Computed values

| crystal | symmetry | case | theory | remark | result | observed |
|---|---|---|---|---|---|---|
| Sn3Si4Ge7 | Imm2, #44 | - | r2SCAN0 | - | calculated widest gap in the density of states around EF 1.251 eV; calculated HOMO-LUMO gap 1.251 eV | - |
| alpha-PbO2-type SnO2 | Pbcn | Cd substituting for Sn, 1 in 8 | HSE06 hybrid DFT | - | calculated widest gap in the density of states around EF 1.600 eV; calculated HOMO-LUMO gap 0.907 eV; net μ_spin per cell 2 μB; largest local magnetic moment (spin contribution) 0.345 μB | SnO2 (Pbcn): band gap 3.74 eV (film, optical transmission) |
| Cs2TeO2F4 | C2/m, #12 | - | HSE06 hybrid DFT | - | calculated widest gap in the density of states around EF 5.154 eV; calculated HOMO-LUMO gap 5.154 eV | - |
| Cd6ZnSe3Te4 | P1, #1 | neutral Te_i center, 28-atom cell | HSE06 hybrid DFT | - | calculated widest gap in the density of states around EF 1.206 eV; calculated HOMO-LUMO gap 1.206 eV | - |
| SrYAgSe3 | C2/m | - | WC | - | calculated widest gap in the density of states around EF 0.763 eV; calculated HOMO-LUMO gap 0.763 eV | - |
| Zn2STe | Cm | neutral S-on-Zn antisite (site 2 of 6), 36-atom cell | B3LYP | - | calculated widest gap in the density of states around EF 1.572 eV; calculated HOMO-LUMO gap 1.572 eV | undoped ZnS0.5Te0.5 (alloy): band gap 2.36 eV |
| Pb3CdSn3Te7 | P1, #1 | - | HSE06 hybrid DFT | doubtful: the cell may not be fully relaxed | calculated widest gap in the density of states around EF 0.564 eV; calculated HOMO-LUMO gap 0.564 eV | - |
| silicon | - | Fe_Si center, 1 in 32 | evGW0@PBEsol | - | calculated widest gap in the density of states around EF 0.492 eV; calculated HOMO-LUMO gap 0.492 eV | undoped Si (diamond structure, Fd-3m): band gap 1.1 eV (0 K) |
| MgCd5S4Te2 | Cm, #8 | - | r2SCAN meta-GGA | - | calculated widest gap in the density of states around EF 1.273 eV; calculated HOMO-LUMO gap 1.273 eV | - |
| ordered Sb2SSe0.5Te1.5 | P1, #1 | Br_Se center, 1 in 4 | HSE06+D3(BJ) | - | calculated widest gap in the density of states around EF 0.700 eV; calculated HOMO-LUMO gap 0.000 eV | - |
| Cs2Zn3S4 | Ibam | neutral Zn vacancy (site 1 of 2), 36-atom cell | r2SCAN meta-GGA | - | calculated widest gap in the density of states around EF 3.181 eV; calculated HOMO-LUMO gap 0.098 eV | - |
| ordered Sc0.5Ga0.125Al0.375N | Cm, #8 | Y_Sc center (site 4 of 4), 1 in 8 | HSE06 hybrid DFT | - | calculated widest gap in the density of states around EF 3.832 eV; calculated HOMO-LUMO gap 3.832 eV | - |
| NaSrLaF6 | P3, #143 | - | HSE06 hybrid DFT | - | calculated widest gap in the density of states around EF 9.370 eV; calculated HOMO-LUMO gap 9.370 eV | - |
| scheelite-type yttrium orthovanadate | I41/a, #88 | Ru_V center, 1 in 4 | HSE06 hybrid DFT | doubtful | calculated widest gap in the density of states around EF 2.071 eV | undoped YVO4 (zircon, I41/amd): band gap 3.8 eV (single crystal, optical absorption and reflectance) |
| YSc4CuS8 | R3m, #160 | As_S center (next to 1 Cu and 3 Sc), 1 in 16 | GGA-PBEsol | - | calculated widest gap in the density of states around EF 0.502 eV; calculated HOMO-LUMO gap 0.000 eV | - |
| MgInAlO4 | Cm, #8 | - | HSE06 hybrid DFT | - | calculated widest gap in the density of states around EF 4.077 eV; calculated HOMO-LUMO gap 4.077 eV | - |
| germanium disulfide | P42/nmc, #137 | C_Ge center, 1 in 8 | TASK | - | calculated widest gap in the density of states around EF 1.152 eV; calculated HOMO-LUMO gap 1.152 eV | undoped GeS2 (phase not stated): band gap 3.4 eV |
| cesium pentafluoroaluminate | P4/mmm, #123 | Ga_Al center, 1 in 4 | DD-r2SCANH | - | calculated widest gap in the density of states around EF 11.41 eV; calculated HOMO-LUMO gap 11.41 eV | - |
| MgCd2SeTe2 | C2, #5 | - | HSE06 hybrid DFT | - | calculated widest gap in the density of states around EF 1.262 eV; calculated HOMO-LUMO gap 1.262 eV | - |
| ordered Pb4SnS2.5Te2.5 | P1, #1 | - | HSE06 hybrid DFT | - | calculated widest gap in the density of states around EF 0.854 eV; calculated HOMO-LUMO gap 0.854 eV | - |
| WSTe | - | nanosheet | MS0 | - | calculated widest gap in the density of states around EF 1.345 eV; calculated HOMO-LUMO gap 1.345 eV | - |
| zinc metatitanate | P-1, #2 | neutral V_Zn center, 30-atom cell | GGA-PBEsol | - | calculated widest gap in the density of states around EF 3.000 eV; calculated HOMO-LUMO gap 0.000 eV | undoped ZnTiO3 (R-3): band gap 3.1 eV |
| MgCd2Sn3O6 | P1, #1 | - | rVV10 | doubtful: it relaxed to a cell whose proportions differ from the given one's by over 8% | calculated widest gap in the density of states around EF 1.193 eV; calculated HOMO-LUMO gap 1.193 eV | - |
| BaGeAs2O8 | C2/m, #12 | - | HSE06 hybrid DFT | - | calculated widest gap in the density of states around EF 5.127 eV; calculated HOMO-LUMO gap 5.127 eV | - |